First-principles data

Crystal & Symmetry & System & lab value & Functional & Remark & Result \\
\hline
Ba$_{2}$SrAs$_{2}$ & P-3m1, No. 164 & - & - & PBEsol & - & Voigt–Reuss–Hill shear modulus 13.44 GPa; Hill-averaged Young's modulus 35.66 GPa; elastic stiffness c11 54.81 GPa; elastic stiffness c12 31.13 GPa; elastic stiffness c13 22.77 GPa; elastic stiffness c33 47.40 GPa \\
MgCdSTe & P3m1, No. 156 & - & - & HSE06 & - & mean atomic volume 29.1 Å^3/atom \\
Cs2RbTlPd2S4 & Cm & +3.38% shear strain between [001] and [010] & - & PBEsol & - & frequency of the lowest Γ-point optical mode (negative values denote imaginary frequencies) 32.91 cm^-1 \\
3R-AgInO$_{2}$ & - & +2.4% uniaxial strain along [1-100] & unstrained AgInO2 (3-layer polytype, R-3m): smallest direct gap = 3.0 eV (powder, diffuse reflectance) & GW (G₀W₀@r2SCAN) & - & computed E$_{g}$^dir 2.474 eV \\
MgPbSn$_{2}$Te$_{4}$ & P2/m, No. 10 & +4.5% biaxial strain in the (001) plane & - & HSE06 & - & mean atomic volume 32.7 Å^3/atom \\
fcc V & - & - & V (Im-3m): volume = 13.89 Å³/atom (diffraction) & MEAM (force field) & - & mean atomic volume 14.0 Å^3/atom \\
Hf$_{3}$WSe$_{5}$Te$_{3}$ & P3m1, No. 156 & - & - & rVV10 & without LO-TO splitting & top zone-centre optical mode 218 cm^-1 \\
CsAlTe$_{2}$ & C2, No. 5 & - & - & r²SCAN & doubtful & computed E$_{g}$^dir 2.690 eV \\
Na$_{2}$CuAsSe$_{4}$ & I-42m, No. 121 & - & - & MACE-MPA-0 (machine-learned potential) & doubtful: the cell is unstable against strain in DFT & Voigt–Reuss–Hill shear modulus 7.04 GPa; Hill-averaged Young's modulus 19.51 GPa; elastic stiffness c11 36.87 GPa; elastic stiffness c12 22.96 GPa; elastic stiffness c13 23.23 GPa; elastic stiffness c33 43.94 GPa \\
GaBr$_{2}$I & C2/m, No. 12 & - & - & rev-vdW-DF2 & - & frequency of the lowest Γ-point optical mode (negative values denote imaginary frequencies) -63.91 cm^-1 \\
B2CSe & I-42d & - & - & PET-OMat-S (machine-learned potential) & - & elastic stiffness c44 191.6 GPa; Hill-averaged Poisson ratio 0.169; isotropic aggregate V$_{P}$ 9.554 km/s; transverse sound velocity v$_{t}$ of the polycrystalline aggregate 6.028 km/s; θ$_{D}$^el 918.4 K \\
Ta$_{3}$MoAsP$_{3}$ & Amm2, No. 38 & - & - & r²SCAN & - & electron-phonon interaction constant lambda 0.238; electronic mean free path at T = 300 K 8.807 nm \\
MgAg$_{2}$Al$_{2}$ & C2/m, No. 12 & +1.2% biaxial strain in the (001) plane & - & r2SCAN+SOC & - & computed E$_{g}$ 0.00 eV \\
HgZn$_{4}$SeTe$_{4}$ & Cm, No. 8 & -0.75% biaxial strain in the (001) plane & - & Stillinger-Weber (force field) & - & frequency of the lowest Γ-point optical mode (negative values denote imaginary frequencies) 41.33 cm^-1 \\
Pd4Mo & R-3m & on the lattice of Ta4Mo & - & LAK & - & electronic DOS in a window of about ±0.2 eV centered on the Fermi energy 0.958 states/eV per atom \\
Rb$_{2}$KAu$_{3}$Bi$_{2}$ & R-3m, No. 166 & at 1 GPa & - & HSE06 & - & frequency of the lowest Γ-point optical mode (negative values denote imaginary frequencies) 28.21 cm^-1 \\
MgLa4Zn & P4/mmm & - & - & PET-MAD-S 1.6 (machine-learned potential) & without LO-TO splitting & top zone-centre optical mode 193 cm^-1 \\
Ta$_{3}$In & P4/mmm, No. 123 & - & - & WC & - & mean atomic volume 18.5 Å^3/atom \\
BiOF & P3m1, No. 156 & - & - & SevenNet-l3i5+D3(BJ) (machine-learned potential) & without LO-TO splitting & top zone-centre optical mode 340 cm^-1 \\
KBa$_{2}$TlI$_{6}$ & R3, No. 146 & - & - & PBEsol & - & bulk modulus K 13 GPa \\
AcScTeO$_{6}$ & P312, No. 149 & - & - & PBEsol & - & ΔH$_{f}$ -2.61 eV per atom \\
ordered ZnSe$_{0.4}$Te$_{0.6}$ & R3m, No. 160 & - & - & Hartree-Fock & - & computed E$_{g}$ 7.12 eV \\
gamma-Si$_{3}$N$_{4}$ & Fd-3m, No. 227 & +3% biaxial strain in the (111) plane & unstrained Si3N4 (P63/m): highest zone-centre phonon = 1047 cm⁻¹ (Raman) & r²SCAN & without LO-TO splitting & top zone-centre optical mode 918 cm^-1 \\
Pb$_{6}$S$_{5}$Se & C2/m, No. 12 & - & - & LDA & - & mean atomic volume 24.9 Å^3/atom \\
LuYRu2Si2 & P4mm & - & - & r²SCAN & - & electronic DOS in a window of about ±0.2 eV centered on the Fermi energy 0.543 states/eV per atom; Drude ħω_p (rms average over x, y and z) 3.431 eV; ħω_p,ab 3.473 eV; c-axis unscreened plasma energy 3.345 eV; orientation-averaged ρλ product 16.67 10⁻¹⁶ Ω m²; ρλ figure of merit for basal-plane transport 16.14 10⁻¹⁶ Ω m² \\
cubic BaMoO$_{3}$ & - & - & - & HSEsol & - & computed E$_{g}$ 0.00 eV \\
V$_{4}$CrFe & P4/mmm, No. 123 & - & - & LDA & - & electronic DOS in a window of about ±0.2 eV centered on the Fermi energy 0.642 states/eV per atom \\
RhAsTe & Pmn2$_{1}$, No. 31 & - & - & HSE06 & doubtful: it includes the strain energy of another functional's geometry & ΔH$_{f}$ -0.70 eV per atom \\
Sr$_{2}$Mg$_{3}$O$_{5}$ & Immm, No. 71 & -0.8% uniaxial strain along [001] & - & HISS & - & computed E$_{g}$ 4.23 eV \\
InAl$_{3}$Sb$_{2}$P$_{2}$ & P3m1, No. 156 & +1.5% uniaxial strain along [1-100] & - & LDA & - & mean atomic volume 25.6 Å^3/atom \\
LiRhS$_{2}$ & P-3m1, No. 164 & - & - & PET-OMat-S (machine-learned potential) & - & elastic stiffness c44 31.74 GPa; Hill-averaged Poisson ratio 0.271; isotropic aggregate V$_{P}$ 5.305 km/s; transverse sound velocity v$_{t}$ of the polycrystalline aggregate 2.973 km/s; θ$_{D}$^el 392.0 K \\
Sr$_{2}$MnO$_{4}$ & I4/mmm, No. 139 & +1.2% biaxial strain in the (100) plane & - & HSE06 & not the ground state & magnetization M 0.43 μB/atom \\